Simulation summary

## chalcopyrite copper gallium selenide, Mg_Cu, -1.6% biaxial strain in the (001) plane, 1/8 doping
PBEsol results
a-axis lattice constant: 5.486 Å
lattice parameter c: 11.61 Å
average distance from the dopant site to its 4 nearest neighbors: 2.536 Å
change in cell volume per atom: 2.174 %

## Pb6S5Se [C2/m, No. 12]
PET-OMat-S (machine-learned potential) results
Hill shear modulus: 25.50 GPa
E_VRH: 65.16 GPa
Poisson's ratio (Voigt–Reuss–Hill average): 0.278
polycrystalline P-wave velocity: 3.337 km/s
v_t (polycrystal): 1.851 km/s
θ_D from elastic constants: 203.2 K

## MgV2O6 [C2/m], neutral O vacancy (3-fold site), 27-atom cell
PBE results
cell spin magnetic moment: 2 Bohr magnetons

## niobium(IV) selenide [P6_3/mmc, No. 194]
PBE+D3(BJ) results
average volume per atom: 21.2 Å3/atom
lab value: volume 21.44 Å³/atom (diffraction)

## ordered Ga0.5Al0.5N [P3m1, No. 156]
LDA results
average volume per atom: 10.7 Å3/atom

## Zn6SeTe5 [P1]
MACE-MPA-0 (machine-learned potential) results
average volume per atom: 28.7 Å3/atom

## SnGe2SeTe2 [P3m1, No. 156], neutral V_Se, supercell size: 24 atoms, reference: pure elements
AM05 results
formation energy E_f: 2.27 eV

## HfZr2N3 [Pmmn]
MACE-MPA-0 (machine-learned potential) results
lowest zone-center optical phonon frequency (negative if imaginary): 85.12 cm-1

## L21 NbRu2Al, (110) slab, 4.4 Å slab
r2SCAN results
density of states within about 0.2 eV of the Fermi energy: 0.736 states/eV per atom

## MgBe3O4 [Cm], neutral Be vacancy (site 1 of 3), 32-atom cell, from the pure elements
PET-OMat-S (machine-learned potential) results
formation energy E_f: 7.78 eV

## FeSi-type ruthenium monosilicide [P2_13, No. 198], (001) slab, 9.5 Å slab
r2SCAN results
calculated band gap: 0.00 eV
lab value: bulk RuSi (P213): band gap 0.26 eV (electrical transport)

## ordered AlAs0.5Sb0.5 [P3m1, No. 156]
PBE results
calculated band gap: 0.31 eV

## Au3Mg2 intermetallic [P-3m1, No. 164]
PBEsol+D3(BJ) results
density of states within about 0.4 eV of the Fermi energy: 0.309 states/eV per atom

## magnesium cadmium mercury selenide MgCd4HgSe6 [Cm, No. 8]
LAK results
orientationally averaged effective hole mass (harmonic average): 0.348 m₀

## Cu3Bi2 intermetallic [P-3m1, No. 164], 2D form, 3 ML
PBEsol+D3 results
remark: doubtful
density of states within about 0.2 eV of the Fermi energy: 0.409 states/eV per atom

## tantalum tungsten carbide TaW3C4 [Pmm2, No. 25]
PBEsol results
density of states within about 0.4 eV of the Fermi energy: 0.339 states/eV per atom

## Co2Pd intermetallic, (110) slab, t_film ≈ 7 Å, surface ∥ parent {100}_cubic, outermost Pd → Cu
PBEsol results
net spin moment: 1.24 μB/atom

## arsenic(III) selenide, 2D form
PBE results
E_vac − E_VBM: 5.09 eV

## BaPbS2O6 [P2_1/m, No. 11]
MS2 results
remark: doubtful: it includes the strain energy of another functional's geometry
formation energy referenced to the Pnma phases of PbSO3 and BaSO3: 4.168 meV/atom

## MnAu2Al [Fm-3m], (110) surface, 6.8 Å film
PET-OMat-S (machine-learned potential) results
surface energy: 0.90 J/m^2

## monoclinic Ba2BiTaO6
SevenNet-0 (machine-learned potential) results
average volume per atom: 16.2 Å3/atom

## ordered Na1.5Li0.5CO3 [Cm, No. 8]
PBE results
calculated band gap: 3.82 eV

## ordered K2Na2OI1.5Cl0.5 [Amm2, No. 38]
PBE0 results
remark: doubtful: it includes the strain energy of another functional's geometry
formation energy referenced to the I4/mmm phases of K2Na2OI2 and K2Na2OCl2: 9.583 meV/atom

## Ga2NAs [P3m1, No. 156], (11-20) slab, 5.4 Å slab
PET-OMAD-S (machine-learned potential) results
surface energy: 0.39 J/m^2

## Na3LiF4 [Pm-3m]
PBE results
remark: doubtful: the cell and its end members may not have kept one structure
formation energy referenced to the Fm-3m phases of LiF and NaF: 46.10 meV/atom

## Al3Sb2P [I-4m2, No. 119], (100) slab, 4.2 Å slab
PBE results
surface energy: 0.49 J/m^2

## δ-Al3Ni2, Si_Al (6-fold site), on 1 of 18 sublattice sites
r2SCAN results
density of states within about 0.4 eV of the Fermi energy: 0.249 states/eV per atom

## tin(II) sulfide [Pnma, No. 62], (010) slab, 6.0 Å slab
PBE results
E_vac − E_VBM: 4.88 eV
lab value: SnS (Pnma): ionisation energy 4.71 eV (single crystal, 300 K, XPS)

## ordered Pd3Zn0.5Hg0.5 [P-6m2, No. 187], neutral Zn_Pd (site 2 of 2), supercell size: 24 atoms, reference: pure elements
PBEsol results
remark: doubtful: it includes the strain energy of another functional's geometry
formation energy E_f: -0.92 eV

## ordered W0.75Mo0.25S2 [P-6m2, No. 187], neutral V_S (site 4 of 4), supercell size: 48 atoms, reference: pure elements
PBE+D3(BJ) results
formation energy E_f: 3.45 eV

## Hf2ZrTiO8 [P-42m]
LDA results
calculated band gap: 3.35 eV

## aluminum gallium magnesium oxide AlGaMgO4 [R3m, No. 160], (11-20) slab, 4.7 Å slab
MS2 results
remark: doubtful: it includes the strain energy of another functional's geometry
surface energy: 0.95 J/m^2